We ran DFT-PBEsol on MnZn3 in P63/mmc and found that its atomic volume is 13.2 Å³ per atom. As measured, MnZn3 (Pm-3m) has a volume of 14.38 Å³/atom (diffraction).

We ran DFT-PBEsol on YNi4B in P6/mmm and found that its formation energy from the elements is -0.51 eV per atom.

We ran DFT-r2SCAN on V3BiSb in R-3m and found that its atomic volume is 18.3 Å³ per atom.

When InAlNSb in R3m is calculated with DFT-PBEsol (remark: doubtful: it includes the strain energy of another functional's geometry), the formation energy from the elements is -0.09 eV per atom.

We ran DFT-PBE on MnP-type NiSi in Pnma (+2% uniaxial strain parallel to [001]) and found that its cell parameter a is 5.163 Å, its b lattice parameter is 3.333 Å, its c is 5.715 Å, its density ρ is 5.861 g cm⁻³, its nearest-neighbor distance averaged over all atoms is 2.291 Å and its minimum first-shell coordination distance d_min of Ni is 2.291 Å. In the lab, NiSi (Pnma) shows a = 5.15, b = 3.35, c = 5.6 Å (powder, X-ray diffraction, on the paper's own axes). In the lab, unstrained NiSi (B31 (MnP type), Pnma) shows a density of 5.86 g/cm³.

When a 2D sheet of CrTaSe4 (+1.6% uniaxial strain along the shortest lattice vector) is calculated with DFT-PBE, the net spin moment is 0.44 μB/atom.

We ran revPBE on hcp Ag (hexagonal close-packed starting structure) and found that its density of states within about 0.2 eV of the Fermi energy is 0.287 states/eV per atom, its mean carrier speed at the Fermi energy is 13.46 10⁵ m/s and its energy relative to fcc is 4.16 meV per atom.

When fluorite TiO2 is calculated with DFT-PBE, the calculated energy gap is 1.14 eV. In experiments on TiO2 (anatase, I41/amd), the band gap is 3.2 eV (bulk).

We ran PET-MAD-S 1.6+D3(BJ) (machine-learned potential) on CdTaVO6 in P-1 (P-1 ordered phase, 67% dissimilar pairs) and found that its B0 is 114 GPa.

When 2H-AlCuO2 (P = 3 GPa) is calculated with PW91, the calculated lowest direct bandgap is 2.636 eV.

We ran DFT-PBE on CoNi4Cu5 in P-6m2 and found that its density of states within about 0.2 eV of the Fermi energy is 0.885 states/eV per atom, its spin polarization near EF is -23.53 % and its largest single-site spin moment (m_max) is 1.666 μB.

When CoCu2Sn in Pmmn is calculated with DFT-PBEsol, the density ρ is 9.636 g cm⁻³, the nearest-neighbor distance averaged over all atoms is 2.556 Å, the cell parameter a is 4.231 Å, the b lattice parameter is 5.183 Å, the c is 4.789 Å and the mean distance between the cobalt site and the 12 closest atoms is 2.653 Å.

We ran PBEsol0 on MgHfO3 in P4mm and found that its calculated energy gap is 4.22 eV.

When L12 Mg3Sn is calculated with PET-OMAD-S (machine-learned potential), the vL (polycrystal) is 4.846 km/s, the transverse wave speed cT in a polycrystalline solid is 2.675 km/s and the ΘD (elastic) is 317.9 K.

When MgSiO3 in R32 (-1.2% uniaxial strain parallel to [1-100]) is calculated with MACE-MPA-0+D3(BJ) (machine-learned potential), the atomic volume is 8.7 Å³ per atom. In the lab, unstrained MgSiO3 (Pbca) shows a volume of 10.43 Å³/atom (diffraction).

We ran DFT-PBEsol on calcite-type InBO3 and found that its atomic volume is 10.5 Å³ per atom. Experiment gives it a volume of 10.36 Å³/atom (296 K, diffraction).